{"compound": "AlYSc2O6", "space_group": "P-6m2", "method": "TPSS", "remark": "doubtful: it includes the strain energy of another functional's geometry", "E_form [eV atom⁻¹]": -3.28}
{"compound": "ordered Mo0.75W0.25Se2", "space_group": "Imm2", "system": "(010) in-plane biaxial strain of +3.6%", "method": "PET-OMat-S+D3(BJ) (machine-learned potential)", "atomic volume [Å^3/atom]": 20.9}
{"compound": "ZrWN2", "space_group": "P-6m2", "method": "PET-OMat-S (machine-learned potential)", "atomic volume [Å^3/atom]": 12.9}
{"compound": "CrCS", "space_group": "Pmn2_1", "system": "ε_[001] = -1.5%, uniaxial", "method": "PBEsol", "lattice parameter a [Å]": 2.897, "cell parameter along the b axis [Å]": 5.269, "unit-cell edge length c [Å]": 4.208, "density [g/cm³]": 4.967, "average nearest-neighbor distance [Å]": 1.796, "smallest first-neighbour distance of sulfur [Å]": 1.711}
{"compound": "NbKS3", "space_group": "R3m", "method": "PBE", "atomic volume [Å^3/atom]": 24.2}
{"compound": "Ti4LaSr2NaO12", "space_group": "P-42m", "system": "(001) in-plane biaxial strain of +0.8%", "method": "revPBE+U", "atomic volume [Å^3/atom]": 12.4}
{"compound": "ordered In0.5Al0.5P", "space_group": "P-4m2", "system": "(001) in-plane biaxial strain of -0.5%", "method": "GW (G0W0 from PBE)", "calculated band gap [eV]": 2.22, "experimental value": "In0.5Al0.5P (alloy, F-43m): smallest direct gap = 2.69 eV (film, 5 K)"}
{"compound": "HfZr2TiO8", "space_group": "P2", "system": "P2 order with 25% unlike pairs", "method": "SevenNet-0+D3(BJ) (machine-learned potential)", "atomic volume [Å^3/atom]": 13.8}